DFT results

Formula & Space group & System & Method & Remark & Result & measured \\
\hline
rhombohedral GaS (gallium sulfide) & R-3m, No. 166 & - & HSE06 & - & theoretical E$_{g}$ 2.4 eV & GaS (3-layer polytype, R-3m): band gap = 2.55 eV (film, room-temperature photoluminescence) \\
Sr2Te & R-3m & - & vdW-DF3-opt2 & - & formation enthalpy -1.1 eV per atom & - \\
tetragonal Ca-Sc-Al compound CaSc$_{16}$Al$_{47}$ & I4/mmm, No. 139 & - & r2SCAN & - & magnetic moment per atom 0.0 μ_B/atom & - \\
Ag24OsP7Te32 & P1 & - & r²SCAN+rVV10 & - & mean atomic volume 29 Å³ per atom & - \\
triclinic Zn$_{2}$V$_{4}$O$_{9}$ (zinc vanadium oxide) & P-1, No. 2 & - & r²SCAN+U & - & G 80 GPa; Young's modulus E 213 GPa & - \\
Ag8Mg16Ga7AlTe32 & I-42m & (211) surface & r2SCAN & - & surface energy σ 0.4 J/m^2 & - \\
orthorhombic CdSiAsP & I2$_{1}$2$_{1}$2$_{1}$, No. 24 & - & G0W0 with the Wannier-Mott model (from r²SCAN) & with the binding by the Wannier-Mott model & theoretical optical gap E$_{opt}$ from G_0W_0 plus the Bethe-Salpeter equation 1.93 eV; lowest G₀W₀-BSE excitation energy at Q = 0 1.93 eV & - \\
Zr2TaC2 & C2/c & (10-1) surface, slab: large & r2SCAN & - & ΔE_CO* (r2SCAN) -4.16 eV & - \\
KScSe2 & R-3m & - & HSE06 & - & theoretical direct gap E$_{g}$^dir 3.11 eV & - \\
tetragonal Sc-Mg-In compound Sc$_{3}$MgIn & I4mm, No. 107 & - & r²SCAN+rVV10 & - & maximum local magnetic moment 0.42 Bohr magnetons; magnetization 0.10 T; modulus of the electron spin polarization P(E$_{F}$) 8 % & - \\
tetragonal Nb-Cu-Al compound NbCuAl$_{2}$ & P4/mmm, No. 123 & - & r2SCAN & - & mass density 5.92 g/cc; decomposition energy ΔE$_{d}$ (compound minus competing phases) 39 meV/atom; atomisation energy per atom 4.77 eV per atom; D(E$_{F}$) 0.25 per eV per atom & - \\
orthorhombic LaYTe$_{3}$ (lanthanum yttrium telluride) & Cmcm, No. 63 & start: r²SCAN & GW (G0W0@r²SCAN) & - & theoretical E$_{g}$ 1.0 eV & - \\